Calculated properties

Compound; Symmetry; System; observed; Theory; Result
niobium diantimonide; C2/m; -; a = 10.233, b = 3.63, c = 8.329 Å (powder X-ray diffraction, on the paper's own axes), density 8.22 g/cm³ (monoclinic); r²SCAN; "a-axis lattice constant 10.29 Å; b 3.674 Å; c-axis lattice parameter 8.397 Å; mass density 8.138 g/cc; average nearest-neighbor distance ⟨dNN⟩ 2.864 Å; conventional-cell β 120.1 deg"
ordered In0.5Ga0.5S; P-6m2; -; -; PBE+D3; calculated energy gap 0.97 eV
CsRbCl8; Pc; +0.75% biaxial strain in the (100) plane; -; HSE06@PBE; calculated smallest valence-to-conduction band gap at the same k-point 3.863 eV
AlB2GaN6Sc2; Cm; -; -; GGA-PBE; "a-axis lattice constant 10.60 Å; b 2.978 Å; c-axis lattice parameter 8.114 Å; mass density 3.846 g/cc; average nearest-neighbor distance ⟨dNN⟩ 1.734 Å; conventional-cell β 99.68 deg"
Ge5C3; P-43m; -; -; GFN1-xTB (tight binding); average volume per atom 15.3 Å^3/atom
cubic strontium titanium oxide; -; -; bulk modulus 174 GPa (perovskite, isotropic aggregate); r2SCAN+rVV10; bulk elastic modulus 194 GPa
BPd5; I4/mmm; -; -; PET-OMat-S (machine-learned potential); average volume per atom 14.3 Å^3/atom
GeWO5; Amm2; -; -; GGA-PBEsol; "a-axis lattice constant 3.694 Å; b 3.730 Å; c-axis lattice parameter 12.58 Å; mass density 6.445 g/cc; average nearest-neighbor distance ⟨dNN⟩ 1.857 Å"
ordered In0.4Ga0.6N; C2; -; In0.4Ga0.6N (alloy, P63mc): band gap 2.05 eV (film, optical transmission); HSE06@PBE; calculated smallest valence-to-conduction band gap at the same k-point 1.744 eV
zirconium(III) nitride; Fm-3m; lattice parameters set to TiN values; "unstrained ZrN (fcc, Fm-3m): Young's modulus 510 GPa; unstrained ZrN (rock salt, Fm-3m): shear modulus 153 GPa (average shear modulus)"; LDA; "density of states within about 0.2 eV of the Fermi energy 0.247 states/eV per atom; average Fermi velocity 12.55 10⁵ m/s; VRH shear modulus G 268.4 GPa; modulus of elasticity (Hill average) 714.8 GPa; elastic stiffness coefficient c11 1604 GPa; elastic stiffness coefficient c12 259.5 GPa"
KSnS2; R-3m; +3% uniaxial strain along [0001]; unstrained KSnS2 (R-3m): volume 24.89 Å³/atom (diffraction); PET-OMat-S (machine-learned potential); average volume per atom 26.4 Å^3/atom
ordered Sn0.625Si0.375; P3m1; -1.5% (0001) biaxial strain; -; GGA-PBEsol; "a-axis lattice constant 4.232 Å; c-axis lattice parameter 14.40 Å; mass density 5.037 g/cc; average nearest-neighbor distance ⟨dNN⟩ 2.573 Å; shortest Sn–X distance (X in the first shell) 2.587 Å; maximum first-shell bond length around tin 2.818 Å"